(100)-oriented monoclinic zirconium oxide ZrO₂ surface in #12, 12.6 Å thick by r²SCAN => surface energy 0.98 J/m2; vs observed: ZrO2 (monoclinic, P21/c): mean surface energy = 2.9 J/m² (surface enthalpy, hydrated surface, averaged over facets, calorimetry on nanoparticles)
CaPbTi2O6 in I-42m by PBE => formation energy -2.71 eV/atom
rhombohedral Zn₂SnSiO₆ in #146, substitutional In impurity at the Zn site (3-fold site), 1-in-8 replacement by PET-OMat-S (machine-learned potential) => substitution energy 0.84 eV
(010)-oriented orthorhombic Hf₃ZrCN surface in #38, 3.8 Å thick by PBEsol => density of states within about 0.2 eV of the Fermi level 0.964 states/eV per atom
hexagonal WSiC₂ in #186 by PBE => density of states within about 0.4 eV of the Fermi level 0.398 states/eV per atom
(112̄0)-oriented trigonal zirconium titanium vanadium nitride ZrTiVN₃ surface in #156, 6.1 Å thick by PBE => density of states within about 0.2 eV of the Fermi level 0.510 states/eV per atom
(112̄0)-oriented trigonal Pb₃SSeTe surface in #156, 6.6 Å thick by PBE => ionization energy 4.64 eV
Pd2GeSi in Pmn21, (100) surface, 5.2 Å film by PBE => surface energy 1.09 J/m2
(112̄0)-oriented hexagonal KCaCO₃F surface in #187, 7.6 Å thick by PBE+D3(BJ) => ionization energy 5.52 eV
TaC in Immm by PBEsol => density of states within about 0.4 eV of the Fermi level 0.311 states/eV per atom, Drude plasma energy (mean over directions) 8.316 eV, resistivity times mean free path, ρλ (mean over directions) 6.913 10⁻¹⁶ Ω m²; vs observed: TaC (Fm-3m): plasma energy = 7.9 eV (fit to optical phase data)
hexagonal zirconium cadmium tin carbide Zr₄CdSnC₂ in #187, substitutional Bi impurity at the Sn site, 1-in-4 replacement by PBEsol (remark: doubtful: it includes the strain energy of another functional's geometry) => substitution energy 0.55 eV
(100)-oriented tetragonal calcium nickel phosphide CaNi₂P₂ surface in #139, 5.8 Å thick by PBEsol => density of states within about 0.2 eV of the Fermi level 0.462 states/eV per atom
monoclinic TiGe₂O₆ in #5 by PBEsol => density 3.499 g/cm³, mean distance to the nearest neighbour 1.754 Å, lattice constant a 9.531 Å, lattice constant b 4.983 Å, lattice constant c 5.780 Å, β of the conventional cell 91.51 °
AlN in F-43m, (110) surface, 6.2 Å film by PBE+D3 (remark: doubtful: it includes the strain energy of another functional's geometry) => surface energy 2.55 J/m2
(112̄0)-oriented wurtzite MgO surface in #186, 9.9 Å thick by PBEsol => theoretical smallest direct gap 3.134 eV; vs observed: bulk MgO (Fm-3m): band gap = 7.8 eV (direct)
MnNiAlSi in F-43m, (110) surface, 4.0 Å film by r²SCAN (remark: doubtful: it includes the strain energy of another functional's geometry) => surface energy 1.00 J/m2
hafnium niobium sulfide HfNbS₄, 2D sheet by PET-MAD-S 1.6 (machine-learned potential) => highest zone-centre vibration of the computed cell 365.8 cm⁻¹
monoclinic indium gallium telluride InGa₅Te₆ in #8, 2D sheet, 1-layer slab by rev-vdW-DF2 => formation energy -0.25 eV/atom
Nb₂CAs MAX phase in #194, substitutional B impurity at the C site, x_B = 25% by PBEsol => density of states within about 0.4 eV of the Fermi level 0.319 states/eV per atom
Ge2SSe in P21/m by HSE06@PBE => theoretical smallest direct gap 1.614 eV; vs observed: Ge2SSe (alloy, Pnma): smallest direct gap = 1.38 eV (polarised absorption and photoreflectance)
(100)-oriented tetragonal Cd₂ZnS₂Se surface in #119, 4.1 Å thick by vdW-DF-cx (remark: doubtful: it includes the strain energy of another functional's geometry) => surface energy 0.48 J/m2
tetragonal Al₄SbAs₂P in #111 by PET-OMat-S+D3(BJ) (machine-learned potential) => bulk modulus 71 GPa
monoclinic Sn₂Si₃C₄Ge in #8 by LDA => density of states within about 0.4 eV of the Fermi level 0.107 states/eV per atom
monoclinic YIn₃Ga₃AlN₈ in #6 by LDA => volume 13.3 Å³/atom
cubic V in #229 by LDA => density of states within about 0.4 eV of the Fermi level 1.575 states/eV per atom, Drude plasma energy (mean over directions) 8.508 eV, resistivity times mean free path, ρλ (mean over directions) 3.328 10⁻¹⁶ Ω m²; vs observed: plasma energy = 5.16 eV (Drude fit by eye to infrared optical constants)
trigonal Zn₄Hg₄S₄Te₃Se in #156 by Stillinger-Weber (force field) => shear modulus (Hill average) 25.71 GPa, Young's modulus (Hill average) 68.47 GPa, elastic constant C11 106.9 GPa, elastic constant C12 53.55 GPa, elastic constant C13 45.97 GPa, elastic constant C33 105.1 GPa
(100)-oriented orthorhombic Ga₅P₂As₃ surface in #44, 3.9 Å thick by PBEsol+D3(BJ) => theoretical band gap 1.73 eV; vs observed: bulk GaAs0.6P0.4 (alloy, F-43m): band gap = 1.91 eV (300 K)
rutile MgF₂, substitutional O impurity at the F site, +1.5% (001) epitaxial strain, dopant fraction 1/16 by PBE0@PBE => theoretical gap between filled and empty levels 5.121 eV, net spin moment of the cell 1 μB, largest spin moment on one atom 0.515 μB
(112̄0)-oriented rhombohedral magnesium zinc sulfide MgZn₄S₅ surface in #160, 7.8 Å thick by r²SCAN => theoretical band gap 3.25 eV
hexagonal Na3P in P63/mmc by HSE06@PBE (remark: doubtful: the k-mesh, or the interpolation on it, may be too coarse) => theoretical smallest direct gap 1.130 eV
KMgScN2 in P-4m2, neutral Mg vacancy, 40-atom cell by PBEsol => net spin moment of the cell 2 μB, largest spin moment on one atom 0.203 μB
Cd2PCl in P3m1 by PBEsol => volume 27.2 Å³/atom